First-principles data

At the r2SCAN level, Cs2KNiO3 [P21/m] shows a magnetic moment of 0.00 Bohr magnetons per atom.

At the r2SCAN+rVV10 level, Hg$_{3}$GaAsSCl$_{4}$ [P6$_{3}$mc] shows a theoretical band gap of 3.02 eV.

At the r2SCAN+U level, CaFe$_{11}$O$_{16}$ [C222] shows a density of 4.79 g/cm3.

At the r2SCAN+rVV10 level, RbIn$_{3}$S$_{4}$ [I422] shows a magnetic moment of 0.00 Bohr magnetons per atom.

According to r2SCAN, GeN$_{2}$H$_{2}$ [Fdd2] has a volume of 10.1 Å^3/atom.

At the HSEsol level, Cs2NaLaI6 [Fm-3m] shows a magnetic moment of 0.00 Bohr magnetons per atom.

At the r2SCAN+U+rVV10 fit to orders, mean field level, KCoO2 [I-42d] shows a molecular-field Néel point (fit to ordered spin states) of 1151 K.

At the r2SCAN level, Ti$_{2}$CN [I4$_{1}$/amd] shows a shear modulus of elasticity of 213 GPa and a Young modulus of 510 GPa. Measurements on Ti2CN (alloy, Fm-3m) find a Young's modulus of 430 GPa (sound velocity).

According to r2SCAN+rVV10, Rb$_{2}$ZnI$_{4}$ [P2$_{1}$/m] has a volume of 42.1 Å^3/atom.

According to r2SCAN+U, TiCl$_{3}$ [P$\bar{1}$] has a volume of 26.2 Å^3/atom. Experimentally, TiCl3 (R-3) has a volume of 24.04 Å³/atom (diffraction).

According to r2SCAN, NaZnGa [Cmcm] has an enthalpy of formation of -0.12 eV atom⁻¹.

At the PBE level, YSnF$_{7}$ [P2$_{1}$/m] shows an enthalpy of formation of -3.21 eV atom⁻¹.

According to r2SCAN, Hf$_{2}$GeO$_{6}$ [C2/c] has a shear modulus of elasticity of 77.2 GPa and a Young modulus of 207 GPa.

According to r2SCAN, Nb$_{2}$Co$_{3}$Sn$_{2}$ [P$\bar{4}$m2] has a volume of 15.9 Å^3/atom.

At the r2SCAN with spin-orbit coupling in second variation level, Mn$_{2}$Ir$_{4}$ZnGa [P4/mmm] shows a r2SCAN m$_{orb}$ at the site with the largest local moment of 0.052 μ_B.

According to r2SCAN+rVV10, Pb$_{2}$MnNbO$_{6}$ [P2$_{1}$/c] has a density of 8.63 g/cm3, an E$_{hull}$ (compound itself excluded from the hull) of 24 meV per atom and a cohesive energy of the solid of 5.46 eV atom⁻¹.